Computed values

With DFT (PBEsol), we obtain for orthorhombic Ru$_3$IrO$_8$ (#65) a theoretical energy band gap of 0.00 eV.

With PBE+D3(BJ), we obtain for hexagonal TaSnMo$_2$Se$_8$ (#187) an E$_{form}$ of -0.50 eV atom⁻¹.

With DFT (r2SCAN), we obtain for Ti2Cl3Br3 (Pm) a theoretical E$_g$^dir of 0.288 eV.

Calculations on orthorhombic NbCd (#51) (under biaxial strain of +0.5% in the (001) plane) with DFT (r2SCAN) yield a volume per atom of 19.2 A^3/atom.

With DFT (PBE), we obtain for rhombohedral CdMnTe$_2$ (#160) (-0.75% [11-20] uniaxial strain) (remark: not the ground state) a largest atomic spin magnetic moment of 4.302 Bohr magnetons, an E$_{strained}$ − E$_{unstrained}$ of 0.221 meV per atom and a tension-positive uniaxial stress of -0.268 GPa.

With DFT (PBE), we obtain for CrMoN2 (P-3m1) (+2.4% biaxial strain in the (0001) plane) (remark: doubtful) an out-of-plane strain normal to (0001) of -1.248 %.

With DFT (PBEsol), we obtain for hexagonal Ag$_3$Sb (#187) (under biaxial strain of +1% in the (0001) plane) (remark: doubtful) a DOS within ~0.2 eV of E$_F$ of 0.356 states/eV per atom and an average Fermi velocity of 9.505 10⁵ m/s.

With DFT (PBEsol), we obtain for orthorhombic BaPbPdO$_3$ (#44) (at 2.5 GPa) a lattice parameter along the a axis of 3.662 angstrom, a cell length b of 4.021 angstrom, a unit-cell parameter c of 13.00 angstrom, a mass per unit volume of 8.657 g/cm3, an avg. NN distance r$_{NN}$ of 2.198 angstrom and a mean distance between the palladium site and the 4 closest atoms of 2.024 angstrom.

With DFT (r2SCAN), we obtain for tetragonal manganese distannide (MnSn$_2$) (#140) (remark: doubtful) a volume per atom of 21.3 A^3/atom. Experiment gives it a volume of 20.13 Å³/atom (diffraction).

With DFT (PBEsol), we obtain for cubic Tl$_2$MgZnH$_6$ (#225) a volume per atom of 11.9 A^3/atom.

With r2SCAN+rVV10, we obtain for monoclinic Mo$_3$VSe$_4$Te$_4$ (#8) a volume per atom of 23.1 A^3/atom.

Calculations on cubic BaNiAs (#198) with DFT (PBE) yield a volume per atom of 23.6 A^3/atom.